DFT results

crystal	symmetry	system	functional	remark	result	measured
Cd3ZnS2TeSe	Pm, #6	1/1 SL	Stillinger-Weber (force field)	-	Hill-averaged shear modulus GH 33.16 GPa; polycrystalline Young's modulus (Hill) 83.90 GPa; ω_max(Γ) of the simulation cell 403.1 cm^-1; VRH Poisson's ratio 0.265; polycrystalline longitudinal sound velocity 4.431 km/s; polycrystalline transverse sound velocity 2.504 km/s	-
Li2CuAgF4	P-3m1	2 + 2 superlattice	PBE	-	E_f -2.02 eV atom⁻¹	-
Ru2Co2Zn2SiGe	P-4m2	1 + 1 superlattice	r²SCAN	-	electronic DOS in a window of about ±0.4 eV centered on the Fermi energy 0.378 states/eV per atom	-
CuIr	P4/mmm, #123	1/1 SL	PET-OMAD-S (machine-learned potential)	-	Hill-averaged shear modulus GH 82.10 GPa; polycrystalline Young's modulus (Hill) 220.6 GPa; VRH Poisson's ratio 0.343; polycrystalline longitudinal sound velocity 4.562 km/s; polycrystalline transverse sound velocity 2.229 km/s; θD from the mean sound velocity 318.3 K	-
WSe2	-	sheet, two layers, parallel, Se over Se	LDA	-	calculated energy gap 1.43 eV	-
HfTiZr2N4	P-6m2	1 + 1 superlattice	PBEsol	-	mean atomic volume 11.1 Å3/atom	-
Cd3SSeTe	Cm, #8	-	PET-OMat-S (machine-learned potential)	-	E_f -0.56 eV atom⁻¹	-
Y2HfTiC8	Pmmm, #47	2/2 SL	PBEsol	-	mean Ti–neighbor distance (12 nearest neighbors) 2.330 angstrom	-
C15 MgZn2	Fd-3m	-	PBE	-	electronic DOS in a window of about ±0.4 eV centered on the Fermi energy 0.262 states/eV per atom	-
Pd3CoS2Te2	P3m1, #156	-	PBE	-	mean atomic volume 18.4 Å3/atom	-
SrH2	Fm-3m	-	r2SCAN+D3(BJ)	-	bulk modulus K 38 GPa	SrH2 (P63/mmc): bulk modulus 42.4 GPa (extrapolated to zero pressure from above about 7 GPa, at room temperature, by x-ray diffraction under compression, on a powder)
ordered MnAs0.5P0.5	P2_1/c, #14	2/2 SL	PBEsol	doubtful	net spin moment 0.67 μ_B/atom	-
AlFe2	Fd-3m	-	PBEsol	-	E_f -0.13 eV atom⁻¹	-
TiPtSi	F-43m, #216	-	LDA	-	calculated energy gap 0.86 eV	-
Al2InGaP2As2	R3m, #160	2/2 SL	LDA	-	electron band mass 0.09 m_0	-
Ni3Sn2BiSb	Cm, #8	1/1 SL	PET-OMat-S (machine-learned potential)	-	mean atomic volume 19.1 Å3/atom	-